| compound | symmetry | lab value | functional | remark | result |
|---|---|---|---|---|---|
| Cs2LiRuBr6 | P-3m1 | - | r²SCAN+rVV10 | - | largest site-resolved magnetic moment 0.78 μ_B; net magnetization 0.00 T |
| hexagonal Co3Be2B4 | #191 | - | r2SCAN | - | largest site-resolved magnetic moment 0.92 μ_B; net magnetization 0.47 T; abs(P(EF)) 15 %; energy by which FM order is favored over the best competing order 8 meV per magnetic atom |
| orthorhombic monocalcium ferrite (CaFe2O4) | #65 | CaFe2O4 (Pnma): ordered moment 4 μB (for Fe, 4.2 K) | r²SCAN+U | - | largest site-resolved magnetic moment 3.72 μ_B; net magnetization 0.00 T; energy by which FM order is favored over the best competing order -266 meV per magnetic atom |
| tetragonal FeBe | #123 | - | PBE | - | largest site-resolved magnetic moment 1.71 μ_B; net magnetization 1.07 T; abs(P(EF)) 77 %; energy by which FM order is favored over the best competing order 4 meV per magnetic atom |
| monoclinic NaMn2AsTe | #10 | - | r²SCAN+rVV10 | - | largest site-resolved magnetic moment 4.17 μ_B; net magnetization 0.00 T; energy by which FM order is favored over the best competing order -290 meV per magnetic atom |
| trirutile cobalt(II) antimonate | - | ordered moment 3.3 μB (powder, for Co, neutron diffraction) | PBE | - | largest site-resolved magnetic moment 2.49 μ_B; net magnetization 0.00 T; abs(P(EF)) 0.0 %; energy by which FM order is favored over the best competing order -10 meV per magnetic atom |
| CeU2O6 | P-3m1 | - | r²SCAN+U | the magnetic order is undecided | largest site-resolved magnetic moment 1.49 μ_B; net magnetization 0.38 T; abs(P(EF)) 100 %; energy by which FM order is favored over the best competing order 3 meV per magnetic atom |
| hexagonal SrFeAlO4 | #173 | - | r²SCAN+U | - | largest site-resolved magnetic moment 3.72 μ_B; net magnetization 0.00 T; energy by which FM order is favored over the best competing order -4 meV per magnetic atom |